Simulation summary

formula	symmetry	case	theory	remark	result	experiment
V2O5	C2	-	r2SCAN+rVV10	-	mean atomic volume 11.5 Å³/atom	V2O5 (Pmmn): volume = 12.91 Å³/atom (diffraction)
CsKHgGe	Pbcm	-	r2SCAN+rVV10	-	net spin moment 0.00 Bohr magnetons per atom	-
stannite Cu2CdSiTe4	I-42m	temperature: 600, bands: hse06, carriers: electrons, doping: 19	strained cells' levels (r2SCAN, without spin-orbit coupling)	-	deformation potential constant E1 for electrons 5.0 eV	-
MnRuSn	Pnma	(100) slab	r2SCAN meta-GGA	-	surface energy σ 1.23 J/m²	-
Li3UF6	Cmcm	-	HSE06 hybrid DFT	-	largest local moment 2.55 Bohr magnetons; magnetization 0.33 T; energy by which FM order is favored over the best competing order 0.0 meV per magnetic atom	-
LaCo3O6	C2/m	temperature: 300	r2SCAN meta-GGA	-	κL,c(300 K) from DFT (r2SCAN) + phonon BTE 13.77 W/(m K)	-
NdBN3H3	P63/m	-	HSE06 hybrid DFT	4f levels left out	computed smallest direct band-gap energy Eg,dir 3.79 eV	-
rutile SnO2	P4_2/mnm	-	HSE06 hybrid DFT	with a line 92% as strong at 462 cm⁻¹	ν of the strongest IR band at the HSE06 level 598 cm^-1	-
LiMgAgSi	F-43m	-	r2SCAN+rVV10	-	formation energy -0.12 eV atom⁻¹	-
GaAlAsP	R3m	-	HSE06 hybrid DFT	-	mean atomic volume 21.7 Å³/atom	-
RbBaYWO6	P4/nmm	-	r2SCAN meta-GGA	-	net spin moment 0.00 Bohr magnetons per atom	-
Hf2InC MAX phase	-	-	r2SCAN meta-GGA	-	net spin moment 0.00 Bohr magnetons per atom	-
Ti4FeSb2	I4/mcm	-	r2SCAN, from the optical spectrum	-	ωp,intra 1.31 eV	-
cubic Mg2Ge	-	-	r2SCAN meta-GGA	-	highest principal lattice thermal conductivity (LTC) at 300 K from an r2SCAN phonon BTE calculation 10.12 W/(m K)	-
DyZnGa	P6_3mc	-	DFT (PBEsol)	-	ρ(300 K) for 8 nm × 8 nm wire 39.8 μΩ·cm	-
Sr2Ti2O5	P4/mmm	-	r2SCAN meta-GGA	-	bulk modulus K 158 GPa	-
Ho3Ni2TaO9	P2_1/c	-	r2SCAN+U	4f moments left out	largest local moment 1.66 Bohr magnetons; magnetization 0.00 T; energy by which FM order is favored over the best competing order -48 meV per magnetic atom	-
Sr3InAs3	Pnma	-	r2SCAN+rVV10, without spin-orbit coupling, averaged at 300 K	-	average effective mass of holes 0.52 m_e	-
LuYCu2O4	P-3m1	-	r2SCAN meta-GGA	-	net spin moment 0.00 Bohr magnetons per atom	-
AgIn3	Pm-3m	(211) slab	DFT (PBEsol)	perhaps lowered by a distortion	surface energy σ 0.44 J/m²	-
MgBe4S5	I-4	-	r2SCAN+rVV10	-	theoretical density 2.33 g/cm³; energy relative to competing phases 54 meV atom⁻¹; atomization energy per atom 4.55 eV atom⁻¹	-
Sc2Hf5N7	R-3m	no spin	r2SCAN meta-GGA	-	theoretical density 11.14 g/cm³; atomization energy per atom 7.28 eV atom⁻¹; density of states at the Fermi level 0.26 per eV per atom	-
In8(BH4)I7	F-43m	-	r2SCAN+rVV10	-	net spin moment 0.00 Bohr magnetons per atom	-
RbAsOF2	P2_12_12_1	-	r2SCAN meta-GGA	-	shear modulus G 14 GPa; Young's modulus 34 GPa	-
Bi2SeS2	R3m	-	r2SCAN meta-GGA	-	net spin moment 0.00 Bohr magnetons per atom	-
Sc3ZrCoRh3SbTe3	Cm	gap: HSE06, wavelength: 450, period: 100, width: 30, height: 150	r2SCAN with the gap of HSE06, with independent particles	-	thin-film refractive index (n) at λ = 450 nm 4.36; film extinction coefficient at 450 nm 1.96	-
HgZn2Sb3	P21/c	-	r2SCAN meta-GGA	-	bulk modulus K 48 GPa	-
CrMoN4	Pmmn	-	r2SCAN meta-GGA	-	bulk modulus K 342 GPa	-
CaN2	I4/mmm	-	r2SCAN meta-GGA	-	shear modulus G 33 GPa; Young's modulus 88 GPa	-
Ag3In8Ga	Pm-3m	(111) slab	r2SCAN meta-GGA	-	WF 4.12 eV	-
Lu3GeS2	Immm	-	r2SCAN meta-GGA	-	mean atomic volume 20.9 Å³/atom	-
Rb4TeO5	P-1	-	r2SCAN meta-GGA	-	mean atomic volume 19.0 Å³/atom	-